compound  symmetry  case  method  remark  result  experimental value
TiWS₃Te  P3m1  -  PBE+D3(BJ)  -  net spin moment 0.07 μB per atom  -
ordered ZnSe₀.₂₅Te₀.₇₅  R3m  -  PET-OMAD-S (machine-learned potential)  without LO-TO splitting  highest phonon wavenumber at q = 0 (without LO–TO splitting) 217 cm-1  -
cubic diamond (carbon)  -  -  AM05  -  V/N 5.6 A^3/atom  volume 5.67 Å³/atom (323 K, diffraction)
ordered Mg₀.₅Zn₀.₅SiO₃  Cm  +2% uniaxial strain along [010], other dimensions held  DFT-PBEsol  -  energy relative to the unstrained structure 4.024 meV atom⁻¹; uniaxial tensile stress (negative in compression) 6.651 GPa  -
gallium(III) fluoride  R-3c  -  DFT-HSE06  -  theoretical E_g 7.55 eV  band gap 9.8 eV
tetrataenite (NiFe)  -  +0.5% biaxial strain in the (001) plane  EAM (force field)  -  energy relative to the unstrained structure 0.261 meV atom⁻¹; average in-plane stress (tensile positive) 0.790 GPa  -
beta-gallium monoselenide  -  -  optB86b-vdW  -  theoretical direct band gap 0.789 eV  smallest direct gap 1.97 eV (powder, diffuse reflectance)
AgTlI₂  I4/mcm  -0.5% biaxial strain in the (001) plane  DFT-PBEsol  -  lowest Γ-point phonon frequency excluding acoustic modes (imaginary reported as negative) 21.64 cm-1  -
IrInAs  F-43m  -  PET-MAD-S 1.6 (machine-learned potential)  -  isotropic aggregate V_P 3.708 km s⁻¹; polycrystalline transverse sound velocity 1.196 km s⁻¹; Debye characteristic temperature from elastic data 150.2 K  -
1T-hafnium(IV) sulfide  P-3m1  +2.25% shear strain between [1-100] and [0001]  HSE06@PBE  -  theoretical E_g 1.72 eV  unstrained HfS2 (1T layered, P-3m1): band gap 2.0 eV
Cd₂BiCl  R3m  on the lattice of Hg2BiCl  RPBE  doubtful  avg. Fermi velocity v_F 3.023 10⁵ m/s  -
InGa2Al3N6  Cm  +1% uniaxial strain along [001]  DFT-r2SCAN  -  distance from nitrogen to the furthest atom in its first coordination sphere 2.161 Å; average lateral strain -0.199 %  -
MnFePd  I4mm  -  DFT-PBE  -  average DOS within approximately ±0.4 eV of the Fermi level 1.151 states/eV per atom; largest local magnetic moment (spin contribution) 2.560 μB  -
MoSeTe  -  two-dimensional crystal  PET-OMAD-S (machine-learned potential)  -  mean 2D Young's modulus 71.59 N/m  -
Fe₃GaN  Pm-3m  -  DFT-PBE  -  formation energy per atom -0.17 eV per atom  -
lutetium orthotantalate  P2/c  +1.5% uniaxial strain along [100], other dimensions held  MACE-MPA-0 (machine-learned potential)  -  energy relative to the unstrained structure 2.300 meV atom⁻¹; uniaxial tensile stress (negative in compression) 3.915 GPa  -
TiMoN₂O₂  C2/m  +1% biaxial strain in the (010) plane  PET-OMat-S (machine-learned potential)  -  V/N 13.0 A^3/atom  -
RbCuTiN₂  P-4m2  +1.5% uniaxial strain along [100]  PET-MAD-S 1.6 (machine-learned potential)  -  V/N 16.9 A^3/atom  -
half-Heusler MnPtSb  -  -  DFT-r2SCAN  -  V/N 20.0 A^3/atom  volume 19.96 Å³/atom (diffraction)
24R-SiC  R3m  -  DFT (LDA)  -  formation energy per atom -0.28 eV per atom  SiC (F-43m): formation enthalpy -73.1 kJ/mol (give or take 0.033, at 298 K)
Mg₄ZrSiO₈  C2/m  -  DFT-PBE  -  formation energy per atom -2.67 eV per atom  -
TiNb2TaC4  P2/m  -  DFT-PBE  -  average DOS within approximately ±0.2 eV of the Fermi level 0.350 states/eV per atom  -
TiNbCN  P4/mmm  on the lattice of HfNbCN  WC  -  theoretical E_g 0.00 eV  -
BaSnO2S  P4/mmm  at 4 GPa  DFT-PBEsol  -  volume strain ε_V -3.732 %  -
YNbSe₂Te₂  P-6m2  on the lattice of InNbSe2Te2  rev-vdW-DF2  -  average DOS within approximately ±0.2 eV of the Fermi level 1.185 states/eV per atom  -
ordered Mg₀.₅Hg₀.₅Se₀.₇₅Te₀.₂₅  Pm  -  DFT-PBEsol  -  density 5.830 g/cm3; average nearest-neighbor distance 2.635 Å; unit cell dimension a 7.038 Å; b 4.369 Å; c-axis lattice parameter 7.543 Å; β angle of the conventional unit cell 90.00 degrees  -
ordered Hf₀.₇₅Zr₀.₂₅SeTe  -  two-dimensional crystal  DFT-r2SCAN  -  valence band maximum below the vacuum level 4.88 eV  -
ScIn2AlN4  Cm  -  SevenNet-l3i5 (machine-learned potential)  -  formation energy per atom -0.69 eV per atom  -
InAl5N6  Cm  +1.2% biaxial strain in the (100) plane  DFT-r2SCAN  -  electron effective mass m* 0.29 m_e  -
Ag5NiSn2  Pmm2  -  vdW-DF  -  average DOS within approximately ±0.2 eV of the Fermi level 0.404 states/eV per atom  -
KC  I41/acd  -  DFT (LDA)  -  V/N 24.1 A^3/atom  volume 26.00 Å³/atom (diffraction)
AlB₅N₆  P-6m2  -  PBE+D3(BJ)  -  V/N 10.2 A^3/atom  -